Computed values

| Compound | Space group | Case | Functional | Remark | Result | experiment |
|---|---|---|---|---|---|---|
| PbSnSTe | P21/m | (010) surface, 4.3 Å film | TASK | - | valence band maximum below the vacuum level 4.82 eV | - |
| Tl3TiOF5 | No. 1 | substitutional Sb impurity at the Ti site, substituted fraction x = 1/4 | HSE06 | - | unit cell dimension a 6.150 angstrom; lattice parameter b 6.366 angstrom; cell length c 6.710 angstrom; average nearest-neighbor distance at the 6-coordinate dopant site 2.073 angstrom; lattice volume change on a per-atom basis 2.542 % | - |
| AlB2-type magnesium diboride | No. 191 | - | PBEsol | - | electronic density of states near the Fermi level (within about 0.4 eV) 0.233 states/eV per atom | - |
| GaSb (gallium antimonide) | No. 119 | (100) face, slab thickness = 8.2 Å | PBEsol | - | vacuum work function 4.49 eV | GaSb (F-43m): work function 4 eV (single crystal, (100) face, p-type) |
| NbW6Mo | No. 65 | substitutional Ta impurity at the Nb site, substituted fraction x = 1/4 | HSE06 | - | energy of substitution -0.12 eV | - |
| Rh2PtIn | No. 123 | neutral vacant Pt site, 32-atom host supercell | LDA | - | electronic density of states near the Fermi level (within about 0.4 eV) 0.999 states/eV per atom | - |
| NbWMoS6 | P3m1 | neutral S-on-W antisite, 36-atom cell | r2SCAN+D3(BJ) | - | mean outward relaxation of the nearest neighbours around the defect 0.060 angstrom; largest atomic shift in the host crystal 0.157 angstrom | - |
| ScTe (scandium monotelluride) | No. 194 | substitutional Se impurity at the Te site (site 2 of 2), substituted fraction x = 1/16 | LDA | - | electronic density of states near the Fermi level (within about 0.4 eV) 0.601 states/eV per atom | - |
| HfZrMoIr | F-43m | (110) surface, 9.2 Å film | LDA | - | vacuum work function 4.09 eV | - |
| Sr3SiO | Pnma | Sn substituting for Si, 1 in 8 | r2SCAN+rVV10 | - | calculated maximum gap around the Fermi energy 0.482 eV; calculated energy gap between occupied and unoccupied states 0.482 eV | Sr3SiO (Pnma): optical gap 0.84 eV (from a Tauc plot for a direct gap, at room temperature, by diffuse reflectance, on a pressed powder) |
| PbSn2Te3 | Immm | (100) surface, 4.5 Å film | N12 | - | calculated electronic band gap 0.88 eV | - |
| V11Pt | Immm | (001) surface, 6.2 Å film | r2SCAN | - | vacuum work function 4.78 eV | - |
| La2AuZn4Al3 | No. 115 | substitutional Si impurity at the Al site (5-fold site), substituted fraction x = 1/12 | r2SCAN | - | electronic density of states near the Fermi level (within about 0.4 eV) 0.424 states/eV per atom | - |
| Ca3Pd4Bi2 | No. 12 | - | PBEsol | - | electronic density of states near the Fermi level (within about 0.2 eV) 0.353 states/eV per atom; Hill shear modulus 22.98 GPa; polycrystalline Young's modulus (Hill) 61.32 GPa; ν (Hill average) 0.334; aggregate compressional wave velocity VP 3.457 km/s; shear sound speed (polycrystalline) 1.725 km/s | - |
| Ge4S2SeTe | R3m | (11-20) surface, 7.8 Å film | PBEsol | - | valence band maximum below the vacuum level 4.87 eV | - |
| MgPtSi | No. 62 | - | vdW-DF-cx | - | electronic density of states near the Fermi level (within about 0.4 eV) 0.305 states/eV per atom | - |
| Sr2AuAl | No. 160 | - | BEEF-vdW | - | electronic density of states near the Fermi level (within about 0.4 eV) 0.850 states/eV per atom | - |
| Ti2NbCo2Al3 | No. 25 | neutral N in an interstitial position, 32-atom simulation cell, with respect to the elemental phases | r2SCAN+rVV10 | doubtful: it includes the strain energy of another functional's geometry | energy of formation -2.37 eV | - |
| PbSnSSe | No. 8 | neutral vacant Se site (site 2 of 2), 36-atom host supercell | HSE12 | - | calculated maximum gap around the Fermi energy 0.701 eV; calculated energy gap between occupied and unoccupied states 0.701 eV | - |
| Hf4SbAs2P | No. 187 | substitutional In impurity at the Sb site, substituted fraction x = 1/4 | r2SCAN | - | electronic density of states near the Fermi level (within about 0.4 eV) 0.360 states/eV per atom | - |
| Sr5Ag2In | No. 69 | substitutional La impurity at the Sr site (9-fold site), substituted fraction x = 1/20 | r2SCAN+SOC | doubtful: it includes the strain energy of another functional's geometry | energy of substitution 0.32 eV | - |
| GdLuO3 | No. 62 | (001) face, slab thickness = 8.4 Å | PBEsol | - | magnetization M 1.40 Bohr magnetons per atom | - |
| cubic BaZrO3 | Pm-3m | Ce substituting for Zr, 1 in 7 | HSE06 | - | calculated maximum gap around the Fermi energy 4.499 eV; calculated energy gap between occupied and unoccupied states 4.499 eV | undoped BaZrO3 (cubic perovskite, Pm-3m): band gap 5.3 eV |
| Ca2RhPd3Ge4 | P-4m2 | neutral Ca vacancy, 40-atom cell | r2SCAN | - | electronic density of states near the Fermi level (within about 0.4 eV) 0.426 states/eV per atom | - |
| CaB2C2 | No. 140 | (100) face, slab thickness = 8.0 Å | PBEsol | - | surface energy σ 2.58 J/m^2 | - |
| TiMo2 | No. 164 | - | MS-B86bl | doubtful: it includes the strain energy of another functional's geometry | formation enthalpy -0.12 eV atom⁻¹ | - |
| Sc2HfZn6 | No. 191 | - | HSE06 | doubtful: it includes the strain energy of another functional's geometry | formation enthalpy -0.31 eV atom⁻¹ | - |
| HgSe (mercury selenide) | No. 62 | - | rev-vdW-DF2 | - | volume 27.2 Å³/atom | HgSe (F-43m): volume 28.15 Å³/atom (diffraction) |
| RuRhAl2 | No. 225 | (110) face, slab thickness = 6.3 Å | HSE06 | - | vacuum work function 4.72 eV | - |
| In3Ga5P8 | Cm | Si substituting for Ga (site 2 of 5), 1 in 15 | AM05 | doubtful: the moment doesn't fit the electron count, so bands are partly filled on this k-mesh | net spin magnetization integrated over the cell 0.509 μB; largest atomic spin magnetic moment 0.076 μB | - |
| MnFe3Co2 | Cmmm | (010) surface, 17.9 Å film | LDA | - | electronic density of states near the Fermi level (within about 0.2 eV) 1.109 states/eV per atom; electron spin polarization in an energy window around EF 22.87 %; largest atomic spin magnetic moment 2.615 μB | - |
| Ca4Mg | No. 87 | (110) face, slab thickness = 20.3 Å | r2SCAN | - | vacuum work function 2.92 eV | - |